Computed values

At the DFT (r2SCAN) level, spinel CoRh2O4 (-1% biaxial strain in the (001) plane) (remark: doubtful) shows a hole effective mass m_h* harmonically averaged over directions of 1.591 m_e.
According to rev-vdW-DF2, MgCdSn2Se4 [P2/m] has a calculated density of 5.771 g/cm^3, an average nearest-neighbor distance ⟨d_NN⟩ of 2.859 Å, a lattice constant a of 7.136 Å, a lattice parameter b of 4.129 Å, a cell length c of 7.154 Å and a cell angle beta (conventional cell) of 109.6 degrees.
At the PBE+D4 level, chalcopyrite MgSiN2 [I-42d] shows a calculated E_g (direct) of 3.880 eV. Experimentally, MgSiN2 (Pna21) has a smallest direct gap of 6.35 eV (film, optical transmittance).
According to rev-vdW-DF2, PtZnO2 [P4/nmm] (-0.75% biaxial strain in the (001) plane) has a (001) out-of-plane strain of 0.561 %.
According to PET-MAD-S 1.6 (machine-learned potential), Mg2CdZnS4 [I-42m] (-2.4% biaxial strain in the (001) plane) has a volume per atom of 22.1 A^3/atom.
According to DFT (PBEsol), NaLaTi2O6 [P4/mmm] has a volume per atom of 11.6 A^3/atom.
According to Tersoff (force field), GeSi2 [C2/m] (+1.2% uniaxial strain along [100]) (remark: without LO-TO splitting) has a highest-frequency Γ mode without LO–TO splitting of 523 cm^-1.
At the MACE-MPA-0+D3(BJ) (machine-learned potential) level, WMoS2Se2 [P-6m2] (-4.5% biaxial strain in the (0001) plane) shows a volume per atom of 18.0 A^3/atom.
According to DFT (PBE), SiSn [Cm] (-1% biaxial strain in the (001) plane) has a ΔE vs. the undeformed cell of 1.857 meV atom⁻¹ and an avg. in-plane stress (+ = tension) of -1.058 GPa.
At the r²SCAN+rVV10 level, gamma-InSe (+1% biaxial strain in the (0001) plane) (remark: without LO-TO splitting) shows a highest-frequency Γ mode without LO–TO splitting of 224 cm^-1. Measurements on unstrained InSe (gamma (layered), R3m) find a highest zone-centre phonon of 227 cm⁻¹ (Raman).
According to HSE06@PBE, InGa3Al3P7 [Cm] has a calculated E_g (direct) of 2.343 eV.
At the DFT (PBE) level, TbNi4Si [Cmmm] (+0.5% biaxial strain in the (001) plane) shows a volume per atom of 13.8 A^3/atom.
According to DFT (PBE), L10 PdFe [P4/mmm] has a DOS near E_F (about ±0.2 eV) of 0.711 states/eV per atom, an average Fermi velocity of 4.442 10⁵ m/s, a spin polarization around the Fermi energy of -58.83 % and a largest on-site spin moment of 3.119 μB. Measurements on PdFe (P4/mmm) find an ordered moment of 3.01 μB (for Fe, extrapolated from room temperature to 0 K, by neutron diffraction).
According to MACE-MPA-0 (machine-learned potential), InGa4AlN6 [Cm] has a lowest ω_opt(Γ) (< 0 if imaginary) of 103.2 cm^-1.
At the DFT (PBEsol) level, RuCoPtNi [Pmmm] (on the lattice of FeCoPtNi) shows a DOS near E_F (about ±0.2 eV) of 1.555 states/eV per atom, a spin polarization around the Fermi energy of -11.89 % and a largest on-site spin moment of 1.194 μB.
At the DFT (PBEsol) level, a two-dimensional (2D) nanosheet of CrMoO6 shows an average nearest-neighbor distance ⟨d_NN⟩ of 1.700 Å, a separation of the outermost nuclei along the surface normal of 6.018 Å, a lattice constant a of 3.533 Å, a lattice parameter b of 3.928 Å and an average of the 5 shortest interatomic distances from the Cr site of 1.823 Å.
At the WC level, LiSbS2 [P3m1] shows an electron band mass of 0.85 m_e.
At the DFT-LDA level, TiO2 [P3_121] (+1.6% uniaxial strain along [1-100]) shows a calculated band gap of 3.35 eV. Experiment gives unstrained TiO2 (phase not stated) a band gap of 3.1 eV (approximate).
At the DFT (PBEsol) level, ZrSiS [P4/nmm] (+1.6% biaxial strain in the (110) plane, other dimensions held) shows an average nearest-neighbor distance ⟨d_NN⟩ of 2.589 Å, a smallest first-neighbour distance of sulfur of 2.641 Å and a distance from sulfur to the furthest atom in its first coordination sphere of 2.883 Å.
According to PET-MAD-S 1.6 (machine-learned potential), SnSi7 [P-43m] has an incompressibility of 79 GPa.
At the DFT-LDA level, α-SnO [P4/nmm] shows an elastic modulus C13 of 15.86 GPa, an elastic modulus C33 of 42.54 GPa, an elastic modulus C44 of 28.44 GPa and a Hill-averaged Poisson ratio of 0.235.
According to SevenNet-l3i5 (machine-learned potential), ZnCdS2O8 [Amm2] has a formation energy of -1.33 eV atom⁻¹.
According to DFT (PBEsol), rutile HfO2 [P4_2/mnm] has a calculated E_g (direct) of 3.831 eV. Measurements on HfO2 (monoclinic, P21/c) find a smallest direct gap of 5.61 eV (powder, 300 K, diffuse reflectance).
At the HSE03 level, Ba2CoMoO6 [Fm-3m] (at 10 GPa) shows a calculated band gap of 0.00 eV.